Calculated properties

Q: What does vdW-DF-cx give for ReO3-type ScF₃?
A: The V/N is 16.4 Å³ per atom.
When it is measured, the volume is 16.15 Å³/atom (300 K, diffraction).

Q: What does GFN1-xTB (tight binding) give for W2TiMoSe8 [Pmm2] (+1.5% shear strain between [010] and [100]) (remark: doubtful: it relaxed to a cell whose proportions differ from the given one's by over 8%; without LO-TO splitting)?
A: The top zone-centre optical mode is 301 cm⁻¹.

Q: What does WC give for PdMgSrGe₂ [I-4m2, #119] (shear strain of +4.5% between the [100] and [001] directions)?
A: The DOS within ~0.2 eV of EF is 0.339 states/eV per atom.

Q: What does MS-PBEl give for ordered CaCuAs₀.₅Sb₀.₅ [P-6m2, #187] (+2.4% equibiaxial strain in (10-10), other strain components zero)?
A: The DOS within ~0.2 eV of EF is 0.169 states/eV per atom, the energy difference ΔE with respect to the unstrained lattice is 7.637 meV atom⁻¹ and the direction-averaged in-plane stress σip (positive for tension) is 2.876 GPa.

Q: What does DFT (LDA) give for LaBaI₅ [C2/c, #15] (remark: doubtful: it includes the strain energy of another functional's geometry)?
A: The ΔHf is -1.99 eV per atom.

Q: What does TASK give for IrAgRb₂Cl₆ [P-3m1, #164]?
A: The calculated lowest direct band-gap energy E_dir is 2.655 eV.

Q: What does WC give for La₃P₂Te [Immm, #71]?
A: The ΔHf is -1.62 eV per atom.

Task: estimate the PET-OMat-S (machine-learned potential) result for Mg₃BN₃ [P6₃/mmc, #194] (under biaxial strain of -1% in the (0001) plane).
Answer: V/N 12.5 Å³ per atom
Measurements on unstrained Mg3BN3 (P63/mmc) find a volume of 12.46 Å³/atom (diffraction).

Task: estimate the DFT-HSE06 result for Rb2LaBiTeS3 [Pm] (remark: doubtful).
Answer: CBM effective mass 0.33 m_e

Q: What does evGW0@PBEsol give for InAg₂BS₄ [I-4, #82]?
A: The calculated electronic band gap is 1.92 eV.

Q: What does MACE-MPA-0 (machine-learned potential) give for Mo₂TaC [P6₃/mmc, #194] (remark: without LO-TO splitting)?
A: The top zone-centre optical mode is 494 cm⁻¹.

Task: estimate the r2SCAN+rVV10 result for PbO [Pnma, #62] (at 1 GPa).
Answer: V/N 18.1 Å³ per atom
In experiments on PbO (P4/nmm) at ambient pressure, the volume is 19.67 Å³/atom (182 K, diffraction).

Q: What does DFT (LDA) give for AlMoTi₂ [P4/mmm, #123]?
A: The calculated electronic band gap is 0.00 eV.

Q: What does DFT-HSE06 give for GaTaY [P4/nmm, #129]?
A: The DOS within ~0.2 eV of EF is 0.367 states/eV per atom.

Task: estimate the DFT-HSE06 result for ZnRu₂Ti₃ [P4/mmm, #123].
Answer: V/N 14.6 Å³ per atom

Task: estimate the DFT-PBEsol result for ordered Ba₀.₅Ca₀.₅Zn₀.₅Cd₀.₅ [F-43m, #216] (fixed BaCaZnIn cell) (remark: doubtful).
Answer: room-temperature resistivity 49.3 μΩ-cm

Task: estimate the rev-vdW-DF2 result for 3R-WS₂ (uniaxial [1-100] strain of -1.2%).
Answer: V/N 17.8 Å³ per atom
In experiments on unstrained WS2 (R3m), the volume is 17.74 Å³/atom (diffraction).

Q: What does DFT-PBEsol give for KAg3ZrSe4 [P-43m] (-0.8% uniaxial strain along [110])?
A: The frequency of the lowest Γ-point optical mode (negative values denote imaginary frequencies) is 41.56 cm⁻¹.

Q: What does SCAN give for ordered In₀.₇₅Al₀.₂₅As₀.₇₅Sb₀.₂₅ [R3m, #160] (remark: doubtful: it includes the strain energy of another functional's geometry)?
A: The ΔHf is -0.29 eV per atom.

Task: estimate the DFT (LDA) result for ordered Al₀.₅Ga₀.₅Pd [Cmcm, #63] (remark: doubtful: it includes the strain energy of another functional's geometry).
Answer: ΔHf -0.74 eV per atom

Task: estimate the r2SCAN+rVV10 result for FeAgO₂ [I-42d, #122].
Answer: total magnetic moment per atom 0.00 μB per atom

Q: What does PBEsol+D3 give for GaCuSTe [I2₁2₁2₁, #24]?
A: The calculated lowest direct band-gap energy E_dir is 0.424 eV.

Q: What does DFT-r2SCAN give for Heusler SnCo₂Mn (under biaxial strain of +3% in the (001) plane)?
A: The V/N is 13.6 Å³ per atom.
As measured, unstrained SnCo2Mn (Fm-3m) has a volume of 13.57 Å³/atom (diffraction).

Q: What does DFT-r2SCAN give for CuNiLaCa [Amm2, #38] (uniaxial [001] strain of -1.5%)?
A: The DOS within ~0.2 eV of EF is 0.720 states/eV per atom, the mean Fermi speed is 3.557 10⁵ m/s, the energy difference ΔE with respect to the unstrained lattice is 0.460 meV atom⁻¹ and the axial stress under uniaxial loading (tensile positive) is -0.515 GPa.